First-principles data

Calculations on LuCuO2 (space group Pnma) with r2SCAN yield a lattice contribution to the thermal conductivity at 300 K, maximized over direction (Boltzmann equation, r2SCAN functional) of 9.88 W m-1 K-1.
Calculations on rhombohedral BO3Rh (space group #167) (temperature: 300) with r2SCAN yield a lattice contribution to the thermal conductivity at 300 K, maximized over direction (Boltzmann equation, r2SCAN functional) of 65.65 W m-1 K-1, an average lattice thermal conductivity κL at 300 K without isotope scattering (Boltzmann transport equation, r2SCAN) of 63.47 W m-1 K-1, a 4-phonon to total scattering rate ratio for heat-carrying modes (phonon BTE, r2SCAN, 300 K) of 3.0 %, a phonon mean free path at 50% cumulative lattice thermal conductivity at 300 K (BTE, r2SCAN) of 154.3 nm, an a-axis lattice thermal conductivity at 300 K (r2SCAN, phonon BTE) of 65.65 W m-1 K-1 and a κ_lat,b (300 K, BTE, r2SCAN) of 65.65 W m-1 K-1.
With r2SCAN, we obtain for ScGeSbTe4 (space group Pnma) (temperature: 300) a lattice contribution to the thermal conductivity at 300 K, maximized over direction (Boltzmann equation, r2SCAN functional) of 1.96 W m-1 K-1, an average lattice thermal conductivity κL at 300 K without isotope scattering (Boltzmann transport equation, r2SCAN) of 1.21 W m-1 K-1, a 4-phonon to total scattering rate ratio for heat-carrying modes (phonon BTE, r2SCAN, 300 K) of 11.3 %, a phonon mean free path at 50% cumulative lattice thermal conductivity at 300 K (BTE, r2SCAN) of 12.9 nm, an a-axis lattice thermal conductivity at 300 K (r2SCAN, phonon BTE) of 0.80 W m-1 K-1 and a κ_lat,b (300 K, BTE, r2SCAN) of 1.96 W m-1 K-1.
With r2SCAN, we obtain for thortveitite (O7Sc2Si2) (space group #12) (temperature: 300) a lattice contribution to the thermal conductivity at 300 K, maximized over direction (Boltzmann equation, r2SCAN functional) of 11.36 W m-1 K-1, an average lattice thermal conductivity κL at 300 K without isotope scattering (Boltzmann transport equation, r2SCAN) of 10.06 W m-1 K-1, a 4-phonon to total scattering rate ratio for heat-carrying modes (phonon BTE, r2SCAN, 300 K) of 14.3 %, a phonon mean free path at 50% cumulative lattice thermal conductivity at 300 K (BTE, r2SCAN) of 43.3 nm, an a-axis lattice thermal conductivity at 300 K (r2SCAN, phonon BTE) of 9.94 W m-1 K-1 and a κ_lat,b (300 K, BTE, r2SCAN) of 8.83 W m-1 K-1. As measured, it has a thermal conductivity of 9.3 W/(m K) (polycrystal, 295 K, steady-state thermoreflectance).
With r2SCAN, we obtain for CuAu-ordered GaAlN2 (space group P-4m2) (temperature: 300, grain: 20) a lattice contribution to the thermal conductivity at 300 K, maximized over direction (Boltzmann equation, r2SCAN functional) of 158.49 W m-1 K-1, an average lattice thermal conductivity κL at 300 K without isotope scattering (Boltzmann transport equation, r2SCAN) of 154.79 W m-1 K-1, a 4-phonon to total scattering rate ratio for heat-carrying modes (phonon BTE, r2SCAN, 300 K) of 2.1 %, a phonon mean free path at 50% cumulative lattice thermal conductivity at 300 K (BTE, r2SCAN) of 326.0 nm, an a-axis lattice thermal conductivity at 300 K (r2SCAN, phonon BTE) of 158.49 W m-1 K-1 and a κ_lat,b (300 K, BTE, r2SCAN) of 158.49 W m-1 K-1.
Calculations on rhombohedral ordered Ga0.2Al0.8N (space group #160) (temperature: 300, grain: 20) with r2SCAN yield a lattice contribution to the thermal conductivity at 300 K, maximized over direction (Boltzmann equation, r2SCAN functional) of 173.72 W m-1 K-1, an average lattice thermal conductivity κL at 300 K without isotope scattering (Boltzmann transport equation, r2SCAN) of 143.82 W m-1 K-1, a 4-phonon to total scattering rate ratio for heat-carrying modes (phonon BTE, r2SCAN, 300 K) of 2.0 %, a phonon mean free path at 50% cumulative lattice thermal conductivity at 300 K (BTE, r2SCAN) of 134.7 nm, an a-axis lattice thermal conductivity at 300 K (r2SCAN, phonon BTE) of 173.72 W m-1 K-1 and a κ_lat,b (300 K, BTE, r2SCAN) of 173.72 W m-1 K-1.
Calculations on Be2TeSe (space group I-42d) (temperature: 300) with r2SCAN yield a lattice contribution to the thermal conductivity at 300 K, maximized over direction (Boltzmann equation, r2SCAN functional) of 43.66 W m-1 K-1, an average lattice thermal conductivity κL at 300 K without isotope scattering (Boltzmann transport equation, r2SCAN) of 65.77 W m-1 K-1, a 4-phonon to total scattering rate ratio for heat-carrying modes (phonon BTE, r2SCAN, 300 K) of 5.9 %, a phonon mean free path at 50% cumulative lattice thermal conductivity at 300 K (BTE, r2SCAN) of 169.8 nm, an a-axis lattice thermal conductivity at 300 K (r2SCAN, phonon BTE) of 41.85 W m-1 K-1 and a κ_lat,b (300 K, BTE, r2SCAN) of 41.85 W m-1 K-1.
With r2SCAN, we obtain for Ca2Pt3O8 (space group R-3m) (temperature: 300) a lattice contribution to the thermal conductivity at 300 K, maximized over direction (Boltzmann equation, r2SCAN functional) of 32.24 W m-1 K-1, an average lattice thermal conductivity κL at 300 K without isotope scattering (Boltzmann transport equation, r2SCAN) of 27.13 W m-1 K-1, a 4-phonon to total scattering rate ratio for heat-carrying modes (phonon BTE, r2SCAN, 300 K) of 2.8 %, a phonon mean free path at 50% cumulative lattice thermal conductivity at 300 K (BTE, r2SCAN) of 117.1 nm, an a-axis lattice thermal conductivity at 300 K (r2SCAN, phonon BTE) of 32.24 W m-1 K-1 and a κ_lat,b (300 K, BTE, r2SCAN) of 32.24 W m-1 K-1.
With r2SCAN, we obtain for orthorhombic CaDy2N6Ta2W (space group #20) a lattice contribution to the thermal conductivity at 300 K, maximized over direction (Boltzmann equation, r2SCAN functional) of 29.82 W m-1 K-1.
Calculations on trigonal GeO6TeZn (space group #149) with r2SCAN yield a lattice contribution to the thermal conductivity at 300 K, maximized over direction (Boltzmann equation, r2SCAN functional) of 8.93 W m-1 K-1 and a r2SCAN isotope effect P = (κ_pure − κ_nat)/κ_nat on the lattice thermal conductivity at 300 K of 1.7 %.
Calculations on monoclinic BiScTe3 (space group #15) (temperature: 300) with r²SCAN+D4 yield a lattice contribution to the thermal conductivity at 300 K, maximized over direction (Boltzmann equation, r2SCAN functional) of 1.65 W m-1 K-1, an average lattice thermal conductivity κL at 300 K without isotope scattering (Boltzmann transport equation, r2SCAN) of 1.06 W m-1 K-1, a 4-phonon to total scattering rate ratio for heat-carrying modes (phonon BTE, r2SCAN, 300 K) of 10.1 %, a phonon mean free path at 50% cumulative lattice thermal conductivity at 300 K (BTE, r2SCAN) of 21.8 nm, an a-axis lattice thermal conductivity at 300 K (r2SCAN, phonon BTE) of 0.59 W m-1 K-1 and a κ_lat,b (300 K, BTE, r2SCAN) of 1.65 W m-1 K-1.
With r2SCAN, we obtain for trigonal ordered Ge0.25Si0.75O2 (space group #154) a lattice contribution to the thermal conductivity at 300 K, maximized over direction (Boltzmann equation, r2SCAN functional) of 7.43 W m-1 K-1.